Computed values

| formula | symmetry | case | method | remark | magnetization M [Bohr magnetons per atom] | experiment |
|---|---|---|---|---|---|---|
| CrKO3Tl2 | Pnma, no. 62 | - | DFT-r2SCAN | - | 0.42 | - |
| I2Mn | C2/m, no. 12 | +1.6% uniaxial strain along [010] | rev-vdW-DF2 | - | 0.00 | - |
| CrN4Nb3 | C2/m, no. 12 | - | DFT-PBEsol | not the ground state | 0.29 | - |
| Cl2I2MnNi | Cm, no. 8 | - | DFT-HSE06 | - | 1.17 | - |
| L11 CuNi | R-3m, no. 166 | - | DFT-PBE | doubtful | 0.08 | - |
| SSe3SnV | - | freestanding sheet, -0.8% biaxial strain in its plane | RPBE | - | 0.16 | - |
| Cs3F7Mn2 | I4/mmm, no. 139 | - | DFT-r2SCAN | - | 0.00 | - |
| BiO6Sc2Ti | R32, no. 155 | at 4 GPa | DFT-r2SCAN | - | 0.10 | - |
| H4FeO2Cl2 | C2/m | - | AM05 | - | 0.44 | saturation moment per atom = 0.4722 μB (in a saturating field, 4 K, static-field magnetization) |
| Cr3N4V | Pmmm, no. 47 | - | PBE+rVV10L | not the ground state; doubtful | 0.85 | - |
| HfNiSn | F-43m | on the lattice of HfPdSn | DFT (LDA) | - | 0.00 | - |
| MnO6Sb2V | C2/c, no. 15 | - | PBE+U | - | 0.60 | - |
| α-FeO4P | - | - | HSE03 | not the ground state | 0.83 | - |
| Na3LiMnO3 | Cc | - | PBE+U | - | 0.00 | - |
| H4MnNa | Cmmm, no. 65 | - | PW91 | - | 0.48 | - |
| NaO2V | C2/m, no. 12 | +1% biaxial strain in the (001) plane | DFT-PBEsol | - | 0.00 | - |
| MnNi2Al | Fm-3m | +3% uniaxial strain along [001] | DFT-PBE | - | 1.01 | - |
| Nb2O8TiZr | Pmm2, no. 25 | - | DFT-PBEsol | doubtful | 0.16 | - |
| Co5La | Cccm, no. 66 | - | DFT-PBEsol | - | 1.09 | Co5La (P6/mmm): saturation moment per atom = 1.22 μB |
| Ge2Ni2Pd3SiV | Pm, no. 6 | +2.4% biaxial strain in the (001) plane, other dimensions held | DFT-PBEsol | - | 0.17 | - |
| CoMn2Ni | Pmmm, no. 47 | +1% biaxial strain in the (001) plane | AM05 | - | 0.00 | - |
| S2Se2TaV | P3m1, no. 156 | at 1.5 GPa | PBE+D3(BJ) | - | 0.14 | - |
| Ga9Gd2Rh3 | Cmcm, no. 63 | - | PBE+U | - | 0.00 | - |
| FeO6RuSc2 | Pmm2, no. 25 | - | AM05 | doubtful | 0.34 | - |
| D03 Fe3Ga | Fm-3m, no. 225 | on the lattice of Fe3Al | MS2 | - | 1.75 | - |
| ScBiTi2O6 | P4/mmm | - | DFT-PBEsol | - | 0.04 | - |
| Fe2LuO4 | C2/m, no. 12 | +1% biaxial strain in the (001) plane | PW91 | - | 0.00 | unstrained Fe2LuO4 (R-3m): net moment = 0.414 μB/atom (a saturated moment, from the magnetisation) |
| CrCu5F8 | R-3m, no. 166 | - | PBE+U | - | 0.21 | - |
| FeNiSb | F-43m, no. 216 | - | AM05 | not the ground state | 1.13 | saturation moment per atom = 0.787 μB (C1_b half-Heusler) |
| CrMnO6Y2 | P-6m2, no. 187 | - | DFT-r2SCAN | - | 0.70 | - |
| V3S4 | C2/m | spins ferromagnetic | DFT-PBE | - | 0.28 | - |
| MoReTe4 | P-6m2, no. 187 | at 2 GPa | DFT (LDA) | - | 0.07 | - |